Calculated properties

| compound | space group | system | theory | remark | result | observed |
|---|---|---|---|---|---|---|
| w-BN | P6_3mc | - | SCAN | - | atomic volume 6 A^3/atom | BN (F-43m): volume = 5.91 Å³/atom (diffraction) |
| IrNi3Cu2Al4 | P3m1 | - | PET-OMat-S (machine-learned potential) | without LO-TO splitting | top zone-centre optical mode 380 cm⁻¹ | - |
| HfPtSe4 | P2/m | (100) in-plane biaxial strain of +1% | LDA (VWN) | doubtful: the gap is so narrow that the bands may be crossed or inverted | calculated minimum vertical band gap 0.500 eV | - |
| antiperovskite Ca3NBi | Pm-3m | - | GGA-PBE | - | atomic volume 24 A^3/atom | volume = 23.36 Å³/atom (diffraction) |